DFT results

formula & space group & measured & functional & volume [Å³ per atom] \\
\hline
NaPd4P2 & Cmmm & - & GGA-PBEsol & 15.4 \\
Ba2CdP2 & Cmc21 & - & HSE06 hybrid DFT & 30.6 \\
Co2NiB3 & P21/m & - & r2SCAN meta-GGA & 7.7 \\
kutnahorite (CaMnC$_2$O$_6$) & - & - & r2SCAN meta-GGA & 11.2 \\
potassium ruthenium niobium oxide K$_2$RuNbO$_6$ & Fmm2 & - & r2SCAN meta-GGA & 13.3 \\
chromium technetium fluoride CrTcF$_6$ & P4/m & - & r2SCAN+U & 14.0 \\
Na2BaNiO4 & I-42m & - & r2SCAN+U & 14.5 \\
BaZn$_2$P$_2$O$_8$ & P$\bar{3}$ & BaZn2P2O8 (P21/c): volume = 14.78 Å³/atom (diffraction) & r2SCAN meta-GGA & 15.2 \\
NbSe$_2$Br$_2$ & C2/m & volume = 25.58 Å³/atom (293 K, diffraction) & r2SCAN+D4 & 26.2 \\
SCl$_5$PO & P2$_1$/m & - & r2SCAN+D4 & 26.5 \\
Na4Al3Si3O12Cl & P-43n & volume = 15.23 Å³/atom (diffraction) & r2SCAN meta-GGA & 15.2 \\
BeB$_2$C$_2$ & Pmmn & - & r2SCAN meta-GGA & 7.8 \\